DFT results

crystal, symmetry, theory, remark, result, measured
gamma titanium aluminide, -, r2SCANh, in its own antiferromagnetic order, net magnetic moment 0.00 μB/atom, -
H3PO4, P21/c, GGA-PBEsol, -, lattice constant a 5.935 Å; lattice constant b 4.717 Å; lattice constant c 12.114 Å; cell angle β 97.90 degrees, -
alpha-silver gallium oxide, -, RPBE, -, volume 12.9 Å³/atom, "AgGaO2 (Pna21): volume 13.59 Å³/atom (293 K, diffraction)"
pyrite-type manganese ditelluride, -, r2SCAN+rVV10, in its own antiferromagnetic order, net magnetic moment 0.00 μB/atom, -
uranium disilicide, I41/amd, DFT-LDA, -, lattice constant a 3.837 Å; lattice constant c 13.936 Å, "a = 3.922, c = 14.154 Å (diffraction)"
dioptase (CuSiO3·H2O), -, revPBE+D3, -, lattice constant a 14.653 Å; lattice constant c 7.802 Å, "a = 14.69, c = 7.85 Å"
palmierite-type strontium orthophosphate, -, r²SCAN, -, formation energy -3.16 eV/atom, "formation enthalpy -985.4 kcal/mol, or -3.287 eV/atom (298 K)"
La3Ni, Pnma, optB88-vdW, -, volume 29.7 Å³/atom, -
V4Ba2Te3O18, C2/c, GGA-PBE, it relaxed far from the starting structure, computed band gap 2.80 eV, -
lithium trivanadate, P21/m, DFT-LDA, -, lattice constant a 6.497 Å; lattice constant b 3.515 Å; lattice constant c 11.490 Å; cell angle β 104.00 degrees, -
pyrochlore neodymium zirconate, -, MS2, -, volume 13.8 Å³/atom, volume 13.86 Å³/atom (diffraction)
rock salt NaCl, -, RPBE, -, longitudinal speed of sound 4.32 km/s; transverse speed of sound 2.52 km/s; Debye temperature 285 K, "longitudinal speed of sound 4.547 km/s (rock salt, 300 K, Hill average of measured single-crystal constants, ultrasonic pulse), transverse speed of sound 2.612 km/s (rock salt, 300 K, Hill average of measured single-crystal constants, ultrasonic pulse), Debye temperature 320 K (from elastic constants)"
cubic strontium fluoride, Fm-3m, vdW-DF-cx, -, lattice constant a 5.792 Å, a = 5.8 Å
CeRhIn5, P4/mmm, RPBE, -, volume 24.9 Å³/atom, -
CoBaF4, Cmc21, r2SCANh, -, computed band gap 3.86 eV, -
α-zinc phosphide, P42/nmc, GGA-PBEsol, -, formation energy -0.17 eV/atom, "formation enthalpy -160 kJ/mol (298 K, thermochemical tables)"